Simulation summary

| Crystal | Space group | Method | Remark | Highest zone-center phonon [cm⁻¹] | experiment |
|---|---|---|---|---|---|
| alpha-titanium | P63/mmc | spline MEAM (force field) | without LO-TO splitting | 226 | - |
| strontiofluorite (strontium difluoride) | - | PET-OMat-S (machine-learned potential) | without LO-TO splitting | 271 | highest zone-centre phonon = 383 cm⁻¹ (fluorite, 300 K) |
| rhombohedral SiGe | R-3m | PET-OMAD-S (machine-learned potential) | without LO-TO splitting | 479 | Si0.5Ge0.5 (diamond-type random alloy, Fd-3m): highest zone-centre phonon = 490 cm⁻¹ (film, 300 K, Raman scattering) |
| trigonal Al3PN2 | P3m1 | PET-OMAD-S (machine-learned potential) | without LO-TO splitting | 713 | - |